DFT results

Task: estimate the LDA result for rhombohedral V₃BiSb [R3̄m, no. 166] ((0001) plane strained biaxially by -0.5%).
Answer: DOS near E_F (about ±0.2 eV) 1.037 states/eV per atom

Task: estimate the PBEsol result for tetragonal Pt₂NI [P4̄m2, no. 115].
Answer: DOS near E_F (about ±0.2 eV) 0.443 states/eV per atom and average Fermi velocity 2.587 10⁵ m/s

Q: What does PBE give for orthorhombic Pt₃Cd₃Pb₂ [Pmm2, no. 25] (remark: doubtful)?
A: The DOS near E_F (about ±0.2 eV) is 0.359 states/eV per atom.

Q: What does PW91 give for ω-Ta [P6/mmm]?
A: The DOS near E_F (about ±0.2 eV) is 1.054 states/eV per atom and the average Fermi velocity is 4.455 10⁵ m/s.

Task: estimate the LDA result for orthorhombic Ti₂TaAl₃ [Pmmm, no. 47] ((100) plane strained biaxially by +3%).
Answer: DOS near E_F (about ±0.2 eV) 0.727 states/eV per atom

Q: What does RPBE give for tetragonal W₂MoGeSi₅ [I4mm, no. 107]?
A: The DOS near E_F (about ±0.2 eV) is 0.099 states/eV per atom.

Task: estimate the PBEsol result for rhombohedral ZrNb₃C₄ [R3̄m, no. 166] (+2% biaxial strain in (0001), no Poisson relaxation).
Answer: DOS near E_F (about ±0.2 eV) 0.342 states/eV per atom, strain energy 18.55 meV/atom and direction-averaged in-plane stress σ_ip (positive for tension) 12.92 GPa

Task: estimate the PBEsol result for L10 FePd.
Answer: DOS near E_F (about ±0.2 eV) 0.632 states/eV per atom, spin polarisation near the Fermi level -57.60 % and largest local magnetic moment (spin contribution) 2.869 Bohr magnetons
As measured, it has an ordered moment of 3.01 μB (for Fe, extrapolated from room temperature to 0 K, by neutron diffraction).

Q: What does SCAN give for Ge7C [P3m1]?
A: The DOS near E_F (about ±0.2 eV) is 0.058 states/eV per atom.

Task: estimate the PBE result for a two-dimensional crystal of GeGa₂Te₄ (remark: doubtful).
Answer: DOS near E_F (about ±0.2 eV) 0.225 states/eV per atom

Q: What does PBE give for tetragonal YPt₂Ga₂ [I4/mmm, no. 139] ((110) plane strained biaxially by -1.5%)?
A: The DOS near E_F (about ±0.2 eV) is 0.526 states/eV per atom and the direction-averaged in-plane stress σ_ip (positive for tension) is -1.152 GPa.

Q: What does TPSS give for orthorhombic IrGe [Pnma, no. 62] ((001) plane strained biaxially by +0.5%)?
A: The DOS near E_F (about ±0.2 eV) is 0.529 states/eV per atom, the strain energy is 0.661 meV/atom and the direction-averaged in-plane stress σ_ip (positive for tension) is 1.298 GPa.

Task: estimate the r2SCAN result for tetragonal Ni₂Zn₂SbAs [P4mm, no. 99] (-0.5% [001] uniaxial strain).
Answer: DOS near E_F (about ±0.2 eV) 0.388 states/eV per atom

Q: What does vdW-DF-C09 give for tetragonal Sr₂ZrNbO₆ [P4/m, no. 83]?
A: The DOS near E_F (about ±0.2 eV) is 0.250 states/eV per atom.

Task: estimate the PBEsol result for B2 VMn.
Answer: DOS near E_F (about ±0.2 eV) 0.360 states/eV per atom, average Fermi velocity 5.082 10⁵ m/s, G_Hill 128.3 GPa, Hill Young's modulus E_H 331.5 GPa, elastic modulus C11 531.7 GPa and elastic modulus C12 131.9 GPa

Q: What does PBE give for orthorhombic TiNbGe₂ [Cmmm, no. 65] (pressure: 10 GPa)?
A: The DOS near E_F (about ±0.2 eV) is 0.500 states/eV per atom and the average Fermi velocity is 4.308 10⁵ m/s.

Q: What does r2SCAN give for Ti2NbVN4 [C2/m] (-0.8% biaxial strain in the (100) plane)?
A: The DOS near E_F (about ±0.2 eV) is 0.449 states/eV per atom, the strain energy is 2.097 meV/atom and the direction-averaged in-plane stress σ_ip (positive for tension) is -4.253 GPa.

Q: What does r2SCAN give for a two-dimensional crystal of TaSe₂?
A: The DOS near E_F (about ±0.2 eV) is 0.771 states/eV per atom.

Q: What does rVV10 give for rhombohedral Ge₂C₃ [R3̄m, no. 166] (pressure: 4.5 GPa)?
A: The DOS near E_F (about ±0.2 eV) is 0.167 states/eV per atom.

Q: What does WC give for monoclinic Au₂CuInSn₄ [P2/m, no. 10] (+0.75% [100] uniaxial strain)?
A: The DOS near E_F (about ±0.2 eV) is 0.428 states/eV per atom.

Q: What does PBE give for monoclinic WMo₂AlN₄ [Cm, no. 8] (+2.25% biaxial strain in (001), no Poisson relaxation)?
A: The DOS near E_F (about ±0.2 eV) is 0.384 states/eV per atom, the strain energy is 11.90 meV/atom and the direction-averaged in-plane stress σ_ip (positive for tension) is 6.383 GPa.

Q: What does PW91 give for monoclinic Au₂NiSn [C2/m, no. 12] (pressure: 0.5 GPa)?
A: The DOS near E_F (about ±0.2 eV) is 0.622 states/eV per atom and the average Fermi velocity is 5.272 10⁵ m/s.

Task: estimate the rev-vdW-DF2 result for cubic Laves phase YRh₂ ((001) plane strained biaxially by -1.5%) (remark: doubtful: the k-mesh, or the interpolation on it, may be too coarse).
Answer: DOS near E_F (about ±0.2 eV) 0.542 states/eV per atom

Q: What does PBEsol give for orthorhombic TiSi [Cmmm, no. 65] (starting from the Amm2 structure)?
A: The DOS near E_F (about ±0.2 eV) is 0.540 states/eV per atom and the structural energy difference relative to the Cmmm form is -1.01 meV/atom.